r²SCAN gives CsHf2O6Sc (Imm2) a formation energy per atom of -3.5 eV/atom. r²SCAN predicts that Ba3O4 (Imm2) (remark: without LO-TO splitting) has a maximum zone-center phonon frequency (no LO-TO splitting) of 946 cm⁻¹. r²SCAN predicts that CuZr (P2_1/m) has a net magnetic moment μ of 0.0 μ_B/atom. r²SCAN predicts that Ra2ZnTeO6 (Fm-3m) has a net magnetic moment μ of 0.0 μ_B/atom. a learned potential, harmonic, on a structure that the potential relaxed and DFT didn't predicts that Na3VSeS3 (Cc) has a minimum optical mode frequency at Γ from a machine-learning force field (MLFF, imaginary modes negative) of 33 cm⁻¹, a MLIP highest zone-center phonon frequency without the non-analytical correction of 514 cm⁻¹, a lowest phonon frequency at cell-doubling wavevectors from a machine-learning potential (negative if imaginary) of 29 cm⁻¹, a most negative phonon frequency (MLIP, 0 if no imaginary modes) of 0 cm⁻¹, a phonon ω_max (MLIP) of 514 cm⁻¹ and a ⟨ω_ph⟩ (ML potential) of 183 cm⁻¹. HSE predicts that Ca2O6WZn (P2_1/c) has a computed energy band gap of 4.7 eV. r²SCAN predicts that Ru2TaGe (C2/m) has a net magnetic moment μ of 0.0 μ_B/atom. r2SCAN+rVV10 predicts that MoPo2Te2 (P-6m2) has a maximum directional plasma frequency ω_p,max of 5.33 eV and an average in-plane plasma frequency of 5.33 eV. r²SCAN predicts that Na6MgCH4Cl8 (F-43m) has a ρ_calc of 2.02 g/cm^3, a formation energy ΔE_cp relative to the most competing phases of 42 meV per atom and an E_coh per atom of 3.39 eV/atom. r2SCAN+rVV10 gives ferruccite (NaBF4) (Cmcm) a low-frequency dielectric constant of 4. r²SCAN predicts that BiO4V (Pmn2_1) has a volume of 15 Å^3/atom. Experimentally, BiO4V (Pbcn) has a volume of 13.46 Å³/atom (diffraction). the Wannier-Mott model (on r2SCAN's masses and permittivity) gives Ag2F3H (P-1) a Wannier-Mott exciton radius of 2.7 Å and an E_b (Wannier-Mott) of 0.823 eV.